Calculated properties

Q: What does r2SCAN give for monoclinic WNb6 (space group C2/m)?
A: The average nearest-neighbor distance at the 8-coordinate W site is 2.802 Å.

Task: estimate the r2SCAN result for tetragonal SnTi7 (space group I4/mmm) (remark: doubtful).
Answer: near-Fermi-level density of states (DOS, window half-width ≈ 0.2 eV) 0.942 states/eV per atom, spin polarisation near the Fermi level 14.68 %, VRH shear modulus G 39.77 GPa, Young's modulus (Voigt–Reuss–Hill average) 106.3 GPa, elastic stiffness constant C11 174.8 GPa and elastic stiffness constant C12 61.21 GPa

As measured, unstrained BaSi2 (P-3m1) has a volume of 25.20 Å³/atom (diffraction).
Task: estimate the WC result for trigonal BaSi2 (space group P-3m1) (-3% uniaxial strain along [1-100]).
Answer: mean atomic volume 24.6 Å^3/atom

Task: estimate the PBEsol result for cubic Co4ZnMgS8 (space group F-43m).
Answer: theoretical minimum direct band gap 0.680 eV

Task: estimate the PBEsol result for triclinic ZrLi2Rb2S4 (space group P1) (remark: doubtful).
Answer: electron effective mass 4.91 m_0

Q: What does HSE06+D3(BJ) give for C6H16Al2Cl4N2 (space group P-1)?
A: The mean atomic volume is 11.2 Å^3/atom.

Q: What does PET-OMAD-S (machine-learned potential) give for cubic Zn4GeSb3 (space group Pm-3m)?
A: The mean atomic volume is 20.9 Å^3/atom.

Q: What does PBEsol give for cubic YbNaCs2I6 (space group Fm-3m) (remark: doubtful)?
A: The m_h* (harmonic average over directions) is 0.928 m_0.

Q: What does r²SCAN+D3(BJ) give for monoclinic As2Te3 ([001], [010] shear strain component = +4.5%)?
A: The average nearest-neighbor distance is 2.704 Å, the shortest center-to-vertex distance in the Te coordination polyhedron is 2.641 Å and the d_max from Te to its first coordination shell is 3.401 Å.

Q: What does HSE06 give for rhombohedral MoB3 (space group R-3m)?
A: The near-Fermi-level density of states (DOS, window half-width ≈ 0.2 eV) is 0.213 states/eV per atom.

Task: estimate the rev-vdW-DF2 result for rhombohedral ordered Hf0.75Zr0.25S2 (space group R-3m).
Answer: formation energy from the elements -1.72 eV/atom

Q: What does PBEsol give for orthorhombic AlInScAg (space group Pmmm)?
A: The mean atomic volume is 18.8 Å^3/atom.